Benchmark for CrCoPt2 (P4/mmm)

### Volume
| source | value | notes |
|---|---|---|
| PET-OMat-S (machine-learned potential) | 13.73 Å³/atom | calculated |
| MS-PBEl | 13.57 Å³/atom | calculated |
| DFT-PBE | 13.82 Å³/atom | calculated |
| DFT (r2SCAN) | 13.94 Å³/atom | calculated |
| MACE-MPA-0 (machine-learned potential) | 13.95 Å³/atom | calculated |
| measured | 13.66 Å³/atom | diffraction |

### Lattice constant a
| source | value | notes |
|---|---|---|
| DFT (r2SCAN) | 3.861 Å | calculated |
| measured | 3.819 Å | diffraction |

### Lattice constant c
| source | value | notes |
|---|---|---|
| DFT (r2SCAN) | 3.727 Å | calculated |
| measured | 3.746 Å | diffraction |